spinel iron thiochromite / optB86b-vdW / net magnetization 0.3 μB per atom; vs observed: saturation moment per atom 0.214 μB (spinel)
CrS [C2/c] / BEEF-vdW (remark: in its own antiferromagnetic order) / net magnetization 0.0 μB per atom
Nb₅Ge₃ (niobium germanide) [I4/mcm] / HSE06 / net magnetization 0.0 μB per atom
Cr₃B₄ (chromium boride) [Immm] / AM05 / net magnetization 0.0 μB per atom
monoclinic tungsten violet oxide / revPBE / net magnetization 0.0 μB per atom
La4FeSb2S10 [Pbcm] / r2SCANh (remark: in its own antiferromagnetic order) / net magnetization 0.0 μB per atom
Fe₂P (diiron phosphide) [P6̄2m] / rVV10 / net magnetization 1.0 μB per atom; vs observed: saturation moment per atom 0.9567 μB (hexagonal Fe2P type, magnetisation)
UAl3 [Pm-3m] / optB86b-vdW (remark: in its own antiferromagnetic order) / net magnetization 0.0 μB per atom
Ni₂HfGa intermetallic [Fm3̄m] / LAK / net magnetization 0.0 μB per atom
CsMnBr₃ (cesium manganese tribromide) [P6₃/mmc] / PBEsol (remark: in its own antiferromagnetic order) / net magnetization 0.0 μB per atom
LiTi₂O₄ spinel / r2SCAN / net magnetization 0.1 μB per atom
alpha-iron sesquioxide / r2SCAN+U (remark: in its own antiferromagnetic order) / net magnetization 0.0 μB per atom; vs observed: saturation moment per atom 0.002 μB (α (hematite), in a saturating field, along perpendicular to [111], weak ferromagnetic moment of canted antiferromagnet)
L21 Co₂TiSn / HSE06+D3 / net magnetization 0.5 μB per atom; vs observed: saturation moment per atom 0.5 μB (L2_1 Heusler)
columbite manganese(II) niobate / revPBE+D3 (remark: D3 may have made this false; in its own antiferromagnetic order) / net magnetization 0.0 μB per atom
triclinic copper(II) tungstate / AM05 (remark: in its own antiferromagnetic order) / net magnetization 0.0 μB per atom
CaCuP2O7 [P21/c] / r2SCANh (remark: in its own antiferromagnetic order) / net magnetization 0.0 μB per atom
BaEr2CuO5 [Pnma] / PBE (remark: in its own antiferromagnetic order; 4f moments left out) / net magnetization 0.0 μB per atom
infinite-layer LaNiO₂ / r2SCAN+D3 (remark: in its own antiferromagnetic order) / net magnetization 0.0 μB per atom
L21 Co₂TiAl / optB88-vdW / net magnetization 0.2 μB per atom; vs observed: saturation moment per atom 0.185 μB
Mn₇SiO₁₂ [I4₁/acd] / r2SCANh / net magnetization 1.4 μB per atom
copper metaborate CuB₂O₄ / LDA (remark: in its own antiferromagnetic order) / net magnetization 0.0 μB per atom
CoCO₃ (cobalt(II) carbonate) [R3̄c] / B3LYP (remark: in its own antiferromagnetic order) / net magnetization 0.0 μB per atom
Eu₂O₂(SO₄) (europium oxysulfate) [C2/c] / rev-vdW-DF2 / net magnetization 1.3 μB per atom
YFe3 [R-3m] / MS2 / net magnetization 1.4 μB per atom; vs observed: net moment 1.22 μB/atom (at a low temperature)
mullite-type BiMn₂O₅ / r2SCANh (remark: in its own antiferromagnetic order) / net magnetization 0.0 μB per atom
CaC2-type cerium dicarbide / SCAN (remark: in its own antiferromagnetic order) / net magnetization 0.0 μB per atom
Heusler Ni₂MnSn / vdW-DF3-opt2 / net magnetization 1.0 μB per atom; vs observed: saturation moment per atom 1.01 μB (L21)
LiCa3OsO6 [R-3c] / PBEsol (remark: in its own antiferromagnetic order) / net magnetization 0.0 μB per atom
CdI2-type TiCl2 [P-3m1] / SCAN (remark: in its own antiferromagnetic order) / net magnetization 0.0 μB per atom
CuCd(SeO3)2 [P21/c] / r2SCAN+D4 (remark: in its own antiferromagnetic order) / net magnetization 0.0 μB per atom
tetragonal cerium orthovanadate [I4₁/amd] / revPBE+D3 / net magnetization 0.2 μB per atom
eta-carbide-type Ti₄Ni₂O / r2SCANh / net magnetization 0.4 μB per atom